Computed values

According to PBEsol, LiNbO3-type MgTiO₃ [R3c] has a formation energy from the elements of -3.06 eV atom⁻¹. Measurements on MgTiO3 (R-3) find a formation enthalpy of -1570 kJ/mol (298 K, Kubaschewski's thermochemical tables).
At the HISS level, Mg₂LaSmCu₄ [P-3m1] ((2,2) superlattice) shows a calculated band gap of 0.00 eV.
At the PBEsol level, Mg₂Cd₄AlGa [C2/m] ((2,2) superlattice) (remark: doubtful: the cells may differ in a second way, such as a distortion that only some of them made, so their differences needn't come from the stated change) shows an electronic DOS in a window of about ±0.4 eV centered on the Fermi energy of 0.295 states/eV per atom.
At the PBEsol level, WRh2Ni [Amm2] (remark: doubtful: the average over energy may be far from the value at the Fermi level itself, and can even change the other way) shows an electronic DOS in a window of about ±0.4 eV centered on the Fermi energy of 0.724 states/eV per atom.
At the PET-OMat-S (machine-learned potential) level, Co4ZrTiSi4 [Pmmn] (2 + 2 superlattice) shows a K_0 of 173 GPa.
At the r2SCAN level, Nb₅Cr [Cmmm] shows a mass density of 8.449 g cm⁻³, a mean distance to the closest neighbouring atom of 2.687 Å, a length of lattice vector a of 4.701 Å, a b of 13.35 Å, a cell parameter along the c axis of 3.236 Å and a mean separation ⟨d⟩ between niobium and its 8 closest neighbors of 2.816 Å.
According to HSE06, HfPdNiGa [F-43m] (remark: doubtful: it includes the strain energy of another functional's geometry) has a formation energy from the elements of -0.71 eV atom⁻¹.
At the HSE12 level, SrCuP [P-6m2] shows a volume per atom of 21.0 Å^3/atom.
At the HSE06 level, Cs₂CaMgSb₂ [P-4m2] shows a volume per atom of 40.1 Å^3/atom.
At the PBEsol level, CrHfCN [Pmma] ((2,2) superlattice) shows a K_0 of 245 GPa.
At the HSE12 level, Hf₆FeSe₂ [P-62m] shows an electronic DOS in a window of about ±0.4 eV centered on the Fermi energy of 0.331 states/eV per atom.
At the MS1 level, ZrMnGeC [P-6m2] (remark: doubtful: it includes the strain energy of another functional's geometry) shows a formation energy from the elements of -0.38 eV atom⁻¹.
According to HSE06, RbAlAs [C2/m] has an orientationally averaged effective hole mass (harmonic average) of 0.424 mₑ.
At the PBEsol level, TaSi₂ [I4/mmm] shows an electronic DOS in a window of about ±0.4 eV centered on the Fermi energy of 0.282 states/eV per atom.
At the PBEsol level, ZrPdGa [P6₃/mmc] shows a volume per atom of 16.6 Å^3/atom.
At the optB88-vdW level, V₂CSn MAX phase (remark: doubtful: it includes the strain energy of another functional's geometry) shows a formation energy from the elements of -0.38 eV atom⁻¹.